ZnIn₂Te₄ (zinc indium telluride) (No. 82) by Boltzmann equation in r2SCAN+rVV10 -> coherence fraction κ_C/(κ_P + κ_C) at 300 K from r2SCAN BTE calculations 1.46 %, κ_L anisotropy (max/min) at 300 K from the r²SCAN phonon BTE 1.06, lowest principal lattice thermal conductivity at 300 K from the phonon Boltzmann equation with r2SCAN force constants 3.38 W/(m·K), r2SCAN Boltzmann-equation mean phonon linewidth relative to frequency at 300 K 1.01 %, κ_l,avg (300 K, phonon BTE, r2SCAN) 3.52 W/(m·K), r²SCAN+rVV10 κ_l,avg at T = 300 K and grain size d = 50 nm 1.6 W/(m·K) [experiment: thermal conductivity 2.1 W/(m K) (300 K)]
OsSbTe (No. 14) by Boltzmann equation in r2SCAN+rVV10 -> coherence fraction κ_C/(κ_P + κ_C) at 300 K from r2SCAN BTE calculations 0.35 %, κ_L anisotropy (max/min) at 300 K from the r²SCAN phonon BTE 1.15, lowest principal lattice thermal conductivity at 300 K from the phonon Boltzmann equation with r2SCAN force constants 20.67 W/(m·K), r2SCAN Boltzmann-equation mean phonon linewidth relative to frequency at 300 K 0.17 %, κ_l,avg (300 K, phonon BTE, r2SCAN) 22.20 W/(m·K)